DFT results

With r2SCAN meta-GGA, we obtain for O₁₂Si₃W₂ in P1 (remark: with a line 89% as strong at 1173 cm⁻¹) a ν of the strongest IR band within 770–1250 cm⁻¹ of 890 cm⁻¹.
As measured, O4SiZr (I41/amd) has a highest zone-centre phonon of 1008 cm⁻¹ (zircon, tetragonal, Raman spectroscopy). With DFT (PBEsol), we obtain for zircon-type O₄SiZr (window: 770 1250) a ν of the strongest IR band within 770–1250 cm⁻¹ of 849 cm⁻¹, an integrated molar absorption coefficient of the strongest IR line from 770 to 1250 cm⁻¹ of 2574 km/mol per formula unit, a ΣI_IR/V (770–1250 cm⁻¹) of 55.70 km/mol per Å³, a fraction of the full-spectrum IR intensity in the strongest line between 770 and 1250 cm⁻¹ of 41 % and a frequency of the highest optical mode at q = 0 neglecting LO–TO splitting of 993 cm⁻¹.